{"formula": "diamond (C)", "case": "(110) face, 18.9 Å film, hydrogen-capped", "xc": "PBEsol", "ionization potential [eV]": 2.94}
{"formula": "sodium hydride NaH", "sg": "Fm-3m", "case": "(110) face, 6.8 Å film", "xc": "PBE", "ionization potential [eV]": 4.25}
{"formula": "NbNO", "sg": "I41md", "case": "(110) surface, 9.7 Å film", "xc": "HSE06@PBE", "ionization potential [eV]": 7.03}
{"formula": "BiSbSe2Te", "sg": "R3m", "case": "atomically thin sheet, 2 layers", "xc": "HSE06@PBE", "ionization potential [eV]": 5.65}
{"formula": "LaCuOTe(100) slab", "sg": "P4/nmm", "case": "8.3 Å film", "xc": "PBEsol", "ionization potential [eV]": 3.15}
{"formula": "trigonal Li2ZrF6(10-10) slab", "case": "12.9 Å film", "xc": "PBEsol", "ionization potential [eV]": 8.79}
{"formula": "barium tin oxide Ba2SnO4", "case": "thin film exposing the (001) face, about 13 Å thick, with Pb for the outermost Ba", "xc": "WC", "ionization potential [eV]": 5.18}
{"formula": "NaSi2N3(110) slab", "sg": "Cmc21", "case": "4.8 Å film", "xc": "HSE06@PBE", "ionization potential [eV]": 5.10}
{"formula": "MoSeTe", "sg": "P-3m1", "case": "atomically thin sheet, 3 layers", "xc": "PBE+D3(BJ)", "remark": "doubtful", "ionization potential [eV]": 4.11}
{"formula": "SnSiP2", "case": "atomically thin sheet", "xc": "PBE0@PBE", "remark": "doubtful", "ionization potential [eV]": 6.25}
{"formula": "Sn3S4Se2", "sg": "Cm", "case": "sheet, 1 layer", "xc": "PBE+D3(BJ)", "remark": "doubtful", "ionization potential [eV]": 6.33}
{"formula": "gallium aluminum nitride GaAlN2", "sg": "R3m", "case": "(11-20) face, 7.9 Å film", "xc": "HSE06@PBE", "ionization potential [eV]": 6.49}
{"formula": "SnSiO4", "sg": "Pmn21", "case": "(100) surface, 5.9 Å film", "xc": "TPSS", "ionization potential [eV]": 7.55}
{"formula": "Ge2SSe", "sg": "P21/m", "case": "atomically thin sheet, 2 layers", "xc": "PBE0@PBE", "ionization potential [eV]": 5.34, "lab value": "Ge2SSe (alloy, Pnma): ionisation energy = 5.6 eV (XPS)"}
{"formula": "wurtzite CdO", "sg": "P63mc", "case": "(11-20) surface, 7.3 Å film", "xc": "BLYP", "ionization potential [eV]": 5.72}
{"formula": "lead cadmium sulfide PbCd2S3", "sg": "Imm2", "case": "(100) face, 8.4 Å film", "xc": "PBE", "ionization potential [eV]": 5.00}
{"formula": "indium gallium selenide InGaSe2", "case": "substitutional lead on the indium site in a sheet, 1 in 9", "xc": "HSE06", "remark": "doubtful", "ionization potential [eV]": 4.89}
{"formula": "barium lead tin fluoride BaPbSn2F8", "case": "neutral vacancy on the fluorine sublattice (site 4 of 4) in a sheet, 24-atom cell", "xc": "PBEsol", "remark": "doubtful", "ionization potential [eV]": 3.29}
{"formula": "zirconium titanium oxide ZrTiO4", "sg": "C2/m", "case": "(100) face, 10.3 Å film", "xc": "PBEsol", "ionization potential [eV]": 6.06}
{"formula": "CrSiTe3", "sg": "R-3", "case": "atomically thin sheet, 1 layer", "xc": "vdW-DF-cx", "ionization potential [eV]": 5.03}
{"formula": "3R-MoSSe", "sg": "R3m", "case": "sheet, 2 layers", "xc": "PBE+D3(BJ)", "remark": "doubtful", "ionization potential [eV]": 5.75}
{"formula": "W2S3Se", "sg": "P2/m", "case": "atomically thin sheet, 1 layer", "xc": "LDA", "remark": "doubtful", "ionization potential [eV]": 5.98}
{"formula": "CuTe2Cl", "sg": "P21/c", "case": "atomically thin sheet, 2 layers", "xc": "PBE+D4", "ionization potential [eV]": 5.03}
{"formula": "zircon (ZrSiO4)", "case": "(110) face, 9.4 Å film", "xc": "HSE06@PBE", "ionization potential [eV]": 9.06}